Computed values

[HSE06] AlBi2O6Sc (space group #123), at 16 GPa: calculated min. direct gap = 2.232 eV
[PBE] HfNb2Si4W (space group #47), at 20 GPa: average volume per atom = 14.4 Å3/atom
[PET-OMAD-S (machine-learned potential)] Mg3PbS4 (space group #160): ΔE_f = -1.12 eV atom⁻¹
[PBE+D3(BJ)] BiSbSe2I2 (space group Pmn21): electron band mass = 0.26 m₀
[PBE] Ba2Bi4MnRu (space group #119), +1.5% biaxial strain in the (001) plane, other dimensions held (remark: doubtful): ⟨d_NN⟩ = 3.092 Å, smallest first-neighbour distance of bismuth = 2.700 Å, maximum first-shell bond length around bismuth = 3.304 Å
[HSE06@PBE] O6Si2Zr (space group #21), at 8 GPa: calculated min. direct gap = 6.981 eV
[PBEsol] YSc2N3 (space group P21/m): Voigt–Reuss–Hill shear modulus = 144.9 GPa, Young's modulus (Voigt–Reuss–Hill average) = 347.7 GPa, ν_H = 0.200, speed of sound (longitudinal, polycrystalline) = 8.781 km s⁻¹, transverse sound velocity v_t of the polycrystalline aggregate = 5.380 km s⁻¹, elastic Debye temperature θ_D = 768.0 K
[GFN1-xTB (tight binding)] GaB7N8 (space group Imm2), at 1.5 GPa (remark: doubtful: the gap is so narrow that the bands may be inverted): electron band mass = 0.77 m₀
[PBE] Fe4MnC2As (space group I4/mcm): net magnetization = 0.95 Bohr magnetons per atom
[r2SCAN] AsB2GaN2 (space group #156): density of states within about 0.2 eV of the Fermi energy = 0.019 states/eV per atom
[SevenNet-l3i5 (machine-learned potential)] BaAl2ZrS6 (space group I-42m): average volume per atom = 20.4 Å3/atom
[r2SCAN] BaFe2O6Sn (space group #123): density of states within about 0.2 eV of the Fermi energy = 0.367 states/eV per atom, spin polarisation near the Fermi level = 29.11 %, largest atomic spin magnetic moment = 3.294 μB
[SevenNet-l3i5 (machine-learned potential)] ordered IrSi0.25Ge0.75 (space group #146): single-crystal elastic constant C11 = 174.2 GPa, single-crystal elastic constant C12 = 110.8 GPa, single-crystal elastic constant C13 = 40.71 GPa, single-crystal elastic constant C33 = 107.6 GPa, single-crystal elastic constant C44 = 7.72 GPa
[MS2] BrClCoH4O2 (space group #8): net magnetization = 0.33 Bohr magnetons per atom
[PBE+SOC] MoNb4N5 (space group Immm), on the lattice of ZrNb4N5: calculated bandgap energy = 0.00 eV
[LDA] ordered Sc0.5In0.5N (space group #166) (remark: doubtful: it includes the strain energy of another functional's geometry): ΔE_f = -1.09 eV atom⁻¹
[PBE] C2SiTi (space group #156): hole effective mass (harmonic mean over directions) = 1.574 m₀
[r2SCAN+D3(BJ)] B5N6Sc (space group #189), on the lattice of AlB5N6: ⟨d_NN⟩ = 1.473 Å, ⟨d_NN⟩ (Sc site, 3-fold coordination) = 1.914 Å
[PBE] cubic perovskite AlO3Y, at 10 GPa (remark: without LO-TO splitting): ω_max(Γ) = 823 cm^-1
[PBEsol] ordered YMg1.5Cd2.5 (space group #38): density of states within about 0.2 eV of the Fermi energy = 0.539 states/eV per atom
[PBEsol] BiScSe2Te, freestanding sheet (remark: doubtful): electron affinity = 4.10 eV
[rev-vdW-DF2] ordered Ti0.5Zr0.5Te2 (space group #10), -2.4% uniaxial strain along [010]: a = 6.618 Å, b = 3.746 Å, length of lattice vector c = 6.722 Å, density = 6.473 g/cm^3, ⟨d_NN⟩ = 2.805 Å, smallest first-neighbour distance of titanium = 2.777 Å [measured: Ti0.5Zr0.5Te2 (P2/m): c = 6.55 Å (X-ray diffraction, on the paper's own axes)]
[PBEsol] Co3Pd (space group #44), -2.4% biaxial strain in the (010) plane: average volume per atom = 11.2 Å3/atom
[r2SCAN] ordered ZnSe0.5Te0.5 (space group #160): average volume per atom = 25.6 Å3/atom